Computed values

1. GdCl3 (P63/m), +2% uniaxial strain along [0001], other dimensions held: r2SCAN magnetization M 1.75 Bohr magnetons per atom; vs experiment: unstrained GdCl3 (P63/m): saturation moment per atom 1.75 μB
2. NiWO4 (nickel tungsten oxide) (P2/c): PW91 magnetization M 0.33 Bohr magnetons per atom
3. FePdB2 (I-4m2), lattice fixed to that of FeCoB2: PBEsol magnetization M 0.15 Bohr magnetons per atom
4. K2MoAgBr6 (Fm-3m): PBEsol magnetization M 0.30 Bohr magnetons per atom
5. FePd (iron palladium) (R-3m): r2SCAN magnetization M 1.68 Bohr magnetons per atom; vs experiment: Fe0.5Pd0.5 (alloy, Fm-3m): saturation moment per atom 1.586 μB
6. MnCoNi2 (Pmmm), -0.5% uniaxial strain along [001]: PBEsol magnetization M 0.00 Bohr magnetons per atom
7. MnFe6Pt (P4/mmm): r2SCAN magnetization M 2.62 Bohr magnetons per atom
8. FeAl (Pm-3m): PBE magnetization M 0.35 Bohr magnetons per atom